DFT results

When orthorhombic InGaAlP3 (No. 25) is calculated with PET-OMat-S (machine-learned potential), the frequency of the lowest Γ-point optical mode (negative values denote imaginary frequencies) is 56.42 cm-1, the isotropic average of the lattice thermal conductivity tensor at 300 K is 26.08 W/m·K and the κl,avg (300 K, no isotope scattering) is 26.31 W/m·K.
We ran SCAN on LaAgCdP2 (P3m1) and found that its formation energy from the elements is -0.82 eV per atom.
When rhombohedral CsClI6 (No. 166) is calculated with DFT (LDA) (remark: without LO-TO splitting), the highest phonon wavenumber at q = 0 (without LO–TO splitting) is 188 cm-1.
When tetragonal CdSiN2 (No. 122) (-2.25% biaxial strain in the (001) plane) is calculated with DFT-HSE06, the computed minimum direct band gap is 3.755 eV.
We ran DFT-HSE06 on rhombohedral Ca2ScIO6 (No. 146) and found that its crystal density is 4.372 g/cc, its mean nearest-neighbour distance is 2.067 Å, its unit-cell parameter a is 5.721 Å, its c lattice constant is 13.99 Å and its average Sc-site bond length (3 nearest neighbors) is 2.036 Å.
When tetragonal ZrNi2Si2 (No. 139) (-2.25% biaxial strain in the (110) plane) is calculated with HSE12s, the frequency of the lowest Γ-point optical mode (negative values denote imaginary frequencies) is 168.0 cm-1.
We ran DFT-HSE06 on orthorhombic MgSnPbTe3 (No. 44) and found that its computed electronic band gap is 0.41 eV.
When tetragonal YMn2Ge2 (No. 139) is calculated with HISS, the net spin moment is 1.62 μB per atom.
We ran DFT (LDA) on Ag2InGa (P4/mmm) (on the lattice of Mg2InGa) and found that its D(E) averaged from about 0.2 eV below to about 0.2 eV above EF is 0.392 states/eV per atom.
When Ti2InAlC (P4/mmm) is calculated with rMS-RPBEl, the D(E) averaged from about 0.2 eV below to about 0.2 eV above EF is 0.720 states/eV per atom.
In the lab, SiC (3C, F-43m) at ambient pressure shows a smallest direct gap of 5.8 eV (X5v-X1c critical point transition, assigned with band calculation, reflectivity). When 8H-SiC (P63mc) (at 7.5 GPa) is calculated with WC, the computed minimum direct band gap is 2.776 eV.
When Cu2TeI6 (R-3) is calculated with optB88-vdW (remark: without LO-TO splitting), the highest phonon wavenumber at q = 0 (without LO–TO splitting) is 179 cm-1.
When tetragonal CaZr2Ni2 (No. 139) (on the lattice of CaZr2Ir2) is calculated with PET-OMat-S (machine-learned potential) (remark: without LO-TO splitting), the highest phonon wavenumber at q = 0 (without LO–TO splitting) is 195 cm-1.
When orthorhombic SiGe (No. 69) (-1% biaxial strain in the (001) plane) is calculated with DFT-HSE06, the computed minimum direct band gap is 0.749 eV.
We ran DFT-r2SCAN on tetragonal Al4NPAs2 (No. 82) and found that its crystal density is 3.428 g/cc, its mean nearest-neighbour distance is 2.127 Å, its unit-cell parameter a is 5.308 Å, its c lattice constant is 10.41 Å and its d_avg (Al site to first-shell neighbours) is 1.954 Å.
When trigonal Sc2C (discandium carbide) (No. 164) (+0.5% biaxial strain in the (0001) plane) is calculated with DFT-HSE06, the computed electronic band gap is 0.00 eV.
Measurements on TiS2 (P-3m1) find a formation enthalpy of -407 kJ/mol (powder, thermochemical tables of Kubaschewski et al.). We ran DFT-HSE06 on orthorhombic TiS2 (titanium disulfide) (No. 29) (remark: doubtful: it includes the strain energy of another functional's geometry) and found that its formation energy from the elements is -1.21 eV per atom.
When trigonal CsGaPH (No. 156) is calculated with DFT-PBEsol, the computed minimum direct band gap is 1.335 eV.
When RbKMgO2 (I4mm) is calculated with DFT (LDA), the frequency of the lowest Γ-point optical mode (negative values denote imaginary frequencies) is 51.91 cm-1.
When Ru7Rh2 (P-31m) is calculated with MS0, the D(E) averaged from about 0.2 eV below to about 0.2 eV above EF is 0.935 states/eV per atom.
When monoclinic Sn3Pb3S2Se4 (No. 5) (-1% biaxial strain in the (010) plane) is calculated with r2SCAN+SOC, the V/N is 27.4 Å³/atom.
We ran PET-OMat-S (machine-learned potential) on orthorhombic In6NPSb4 (No. 25) and found that its formation energy from the elements is 0.00 eV per atom.
In experiments on unstrained MgTe (phase not stated), the band gap is 3.49 eV. When rhombohedral MgTe (magnesium telluride) (No. 166) (+0.5% biaxial strain in the (0001) plane) is calculated with HSE06+D3(BJ), the computed electronic band gap is 2.45 eV.
When trigonal Ge2SnS3Se3 (No. 156) is calculated with rVV10, the V/N is 23.2 Å³/atom.